Simulation summary

| formula | symmetry | functional | result | experiment |
|---|---|---|---|---|
| monoclinic Ce2CrMoO6 | #14 | DFT-r2SCAN | largest atomic moment 2.28 μB; magnetisation 0.19 T; lead of parallel spins over the best other order -47 meV per magnetic atom | - |
| rhombohedral F6FeGd | #148 | r²SCAN+U | swelling on filling with Li -3.4 %; mean voltage on filling with Li 3.12 V; mean binding energy of Li in the voids 3.12 eV per atom; Li atoms taken up per formula unit 1; energy above rivals once filled with Li 100 meV per atom | - |
| orthorhombic Br2Cl4Pt3 | #71 | DFT-HSE06 | calculated least direct gap 2.26 eV | - |
| tetragonal FeGa2Se4 | #82 | r²SCAN+rVV10 | largest atomic moment 3.34 μB; magnetisation 0.00 T; lead of parallel spins over the best other order -5 meV per magnetic atom | - |
| goethite (iron(III) oxyhydroxide) | - | r²SCAN+U+rVV10 | energy of formation -1.49 eV per atom | formation enthalpy -559.33 kJ/mol (goethite, 298.15 K) |
| orthorhombic Lu2MgS4 | #62 | DFT-HSE06 | calculated least direct gap 3.54 eV; density 5.05 g/cm³; energy above competing phases 31 meV/atom | - |
| tetragonal thallous dichromate (Tl2Cr2O7) | #88 | r²SCAN+U | volume 11.3 Å³ per atom | Tl2Cr2O7 (P-1): volume 16.72 Å³/atom (diffraction) |
| tetragonal yttrium palladium borocarbide (YPd2B2C) | #139 | DFT-r2SCAN | net moment 0.00 μB per atom | - |
| MnF3 | P21/c | r²SCAN+U | energy of formation -2.77 eV per atom | MnF3 (C2/c): formation enthalpy -1071 kJ/mol (298.15 K) |
| trigonal Ca2S4SnTl2 | #164 | DFT-HSE06 | calculated least direct gap 1.99 eV | - |
| rhombohedral F6FeV | #148 | DFT-r2SCAN | lead of parallel spins over the best other order 32 meV per magnetic atom | - |
| β-sodium aluminum dioxide | - | DFT-PBE | bulk modulus 80 GPa | - |